First-principles data

According to HSE06 hybrid DFT, the (001) ordered Sc0.6Ga0.4N surface (#71) (d_slab = 7.7 Å) has a surface energy of 2.79 J/m².
According to rVV10, ZrSn2S4Se2 (#12) has a volume of 24.8 Å³ per atom.
At the HISS level, the (101) surface of Fe2Pt3Ni (P4/mmm) (10.4 Å film) shows a work function of 4.51 eV.
According to HSE06 hybrid DFT, MnCdAl4O8 (#216) has a density of 4.694 g/cm³, a mean distance to the nearest neighbour of 1.947 Å, a lattice constant a of 8.294 Å, a mean distance from Cd to its 4 nearest neighbours of 2.086 Å and a mean distance from Mn to its 4 nearest neighbours of 2.036 Å.
At the HSE06+D3 level, a 2D form of TiS3 (titanium trisulphide) (#63) (1-layer slab) shows a calculated band gap of 1.10 eV. Experiment gives bulk TiS3 (P21/m) a band gap of 0.9 eV (77 K, photocurrent spectroscopy).
At the optB86b-vdW level, Zn12Sb5As3O24 (P1) (remark: doubtful: it includes the strain energy of another functional's geometry) shows an energy of formation of -1.49 eV per atom.
According to GGA-PBEsol, Cd substituting for Sn in Zr4NiSn (P4/mcc) (1 in 4) has a substitution energy of 1.31 eV.
According to HSEsol, the (110) surface of Mg4NbPd5 (P4/mmm) (8.3 Å film) has a work function of 4.08 eV.
At the HSE06 hybrid DFT level, CaTaNO2 (#140) shows a lattice constant a of 5.464 Å, a lattice constant c of 8.132 Å, a density of 7.306 g/cm³, a mean distance to the nearest neighbour of 2.103 Å and a mean distance from Ca to its 8 nearest neighbours of 2.596 Å.
At the HSE06 hybrid DFT level, the (110) surface of MgZn3O4 (Cmcm) (11.0 Å film) shows a calculated band gap of 3.18 eV. In experiments on Mg0.25Zn0.75O (alloy, wurtzite, P63mc), the band gap is 3.8 eV (film, 300 K, optical absorption).
At the HSE06 hybrid DFT level, Cd_Mn (next to 4 Br and 2 S) in MnBiS2Br (#12) (1-in-6 replacement) (remark: not the ground state) shows a calculated widest gap near the Fermi level of 2.174 eV, a calculated gap between filled and empty levels of 2.174 eV, a net spin moment of the cell of 25 μB and a largest spin moment on one atom of 4.632 μB.
According to HISS, a neutral S-on-Pb antisite (next to 5 S and 1 Se) in Pb4S3Se (Fmm2) (32-atom cell) has a calculated widest gap near the Fermi level of 0.535 eV, a calculated gap between filled and empty levels of 0.262 eV, a net spin moment of the cell of 2 μB and a largest spin moment on one atom of 0.668 μB.